Simulation summary

1. PtBa3O4 (I4/mmm, no. 139), biaxially strained by -0.5% in the (001) plane: DFT (LDA) volume 17 A^3/atom
2. Al3CuLu2 (P3m1, no. 156): MACE-MPA-0 (machine-learned potential) frequency of the lowest Γ-point optical mode (negative values denote imaginary frequencies) 51.69 cm-1
3. IrCdNaH6 (F-43m, no. 216), at 7.5 GPa: PET-OMat-S (machine-learned potential) (remark: without LO-TO splitting) highest Γ-point phonon frequency 2194 cm-1
4. Ca4H6BrCl (C2/m): DFT-PBEsol (remark: doubtful: it relaxed to a cell whose proportions differ from the given one's by over 8%) bulk modulus B0 47 GPa
5. Al2AgAuTi2 (P-6m2, no. 187): DFT-PBEsol average DOS within approximately ±0.2 eV of the Fermi level 0.918 states/eV per atom, Hill-averaged shear modulus GH 60.27 GPa, E_VRH 157.1 GPa, elastic modulus C11 248.2 GPa, elastic modulus C12 101.0 GPa, elastic modulus C13 86.09 GPa
6. GaSr3PO3 (P63/mmc, no. 194): r²SCAN+D4 formation energy -2.1 eV/atom
7. Bi2Ti4Sb5As (Amm2, no. 38), biaxially strained by -2.4% in the (010) plane: DFT-HSE06 computed VBM–CBM gap 0.0 eV
8. Mg2Zn2STe3 (Pm): DFT-PBEsol formation energy -0.6 eV/atom
9. WMoO6 (R3m), at 6 GPa: DFT-HSE06 unit-cell edge length a 5.321 Å, cell parameter along the c axis 13.16 Å, density 5.801 g cm⁻³, mean NN distance 1.755 Å, minimum first-shell coordination distance d_min of W 1.763 Å, longest W bond length in the first coordination shell 1.763 Å
10. In3Ag4Au (P-6m2, no. 187): rVV10 (remark: doubtful) average DOS within approximately ±0.2 eV of the Fermi level 0.358 states/eV per atom
11. RbMgCl3 (Pm-3m), -1% biaxial strain in the (110) plane: PET-OMAD-S+D3(BJ) (machine-learned potential) volume 23 A^3/atom; vs measured: unstrained RbMgCl3 (P63/mmc): volume = 25.54 Å³/atom (diffraction)
12. SnMg2GeAs4 (I-4, no. 82): DFT-PBEsol computed VBM–CBM gap 0.6 eV
13. Rb2PdH6 (Fm-3m): DFT (LDA) frequency of the lowest Γ-point optical mode (negative values denote imaginary frequencies) 81.03 cm-1, orientationally averaged electronic relative permittivity εr,∞ 3.013, n∞ (orientational average) 1.736, optical birefringence (extraordinary minus ordinary) 0.000
14. CoMn2 (P-3m1, no. 164): DFT-PBEsol (remark: doubtful) frequency of the lowest Γ-point optical mode (negative values denote imaginary frequencies) 196.6 cm-1
15. SnSc4C2Sb (P-6m2, no. 187): DFT-HSE06 elastic modulus C33 195.8 GPa, elastic modulus C44 61.70 GPa, ν (Hill average) 0.244, longitudinal sound velocity vl (polycrystalline) 6.110 km s⁻¹, speed of sound (shear waves, polycrystal) 3.553 km s⁻¹, Debye temperature from elastic constants 447.8 K
16. MoWFe6Si4 (I4/mmm): SCAN average DOS within approximately ±0.4 eV of the Fermi level 0.468 states/eV per atom
17. Pt2P3N (P21, no. 4): DFT-r2SCAN PtN2–PtP2 mixing energy (Pa-3 endmembers as reference) 64.86 meV/atom
18. CaAl2Te4 (I422), on the lattice of SrAl2Te4: DD-RSH-CAM computed VBM–CBM gap 2.3 eV
19. Au2NaPSe4 (I222, no. 23), at 1.5 GPa: SOGGA frequency of the lowest Γ-point optical mode (negative values denote imaginary frequencies) -35.81 cm-1
20. Sc2PN (P4/mmm, no. 123), at 4.5 GPa: DFT-r2SCAN frequency of the lowest Γ-point optical mode (negative values denote imaginary frequencies) -174.7 cm-1
21. CuPdMgSi (F-43m, no. 216): GAM frequency of the lowest Γ-point optical mode (negative values denote imaginary frequencies) 167.6 cm-1
22. wolframite NbInO4: DFT-HSE06 unit-cell edge length a 4.844 Å, unit-cell parameter b 5.791 Å, cell parameter along the c axis 5.140 Å, density 6.260 g cm⁻³, mean NN distance 1.946 Å, lattice angle β of the conventional cell 91.11 °; vs measured: a = 4.836, b = 5.771, c = 5.144 Å (powder X-ray diffraction, on the paper's own axes)
23. MgInZr2 (P4/mmm, no. 123), in the Zr2InAl lattice: DFT (LDA) average DOS within approximately ±0.2 eV of the Fermi level 0.790 states/eV per atom, mean carrier speed at the Fermi energy 3.485 10⁵ m/s
24. BeCd4Se5 (I-4), on the lattice of BeHg4Se5: DFT-HSE06 computed minimum direct band gap 1.879 eV